Cu5NiO4 (Pmn21, #31); PBE+U; largest local spin magnetic moment μ_spin: 1.720 μB
Gd2CF2 (P-3m1, #164); WC; largest local spin magnetic moment μ_spin: 6.914 μB
YNi4Ga8 (I4/mmm, #139); PBE; largest local spin magnetic moment μ_spin: 0.000 μB
double perovskite Ba2NiMoO6, at 4 gigapascals; r2SCAN; largest local spin magnetic moment μ_spin: 1.684 μB; vs observed: Ba2NiMoO6 (Fm-3m) at ambient pressure: ordered moment = 2.04 μB (for Ni, neutron powder diffraction)
TlCoZrF7 (Cmcm, #63); PBE+U; largest local spin magnetic moment μ_spin: 2.800 μB
K2Mn9O19 (C2/m, #12); r2SCAN; largest local spin magnetic moment μ_spin: 3.150 μB
Gd2Y2Fe3C6 (R-3m, #166); PBE+U; largest local spin magnetic moment μ_spin: 7.050 μB
Cr2F5 (C2/c, #15); r2SCAN; largest local spin magnetic moment μ_spin: 3.037 μB; vs observed: ordered moment = 3.59 μB (for Cr, the larger of two sites', assigned to Cr²⁺, at 2 K, by neutron diffraction, on a powder)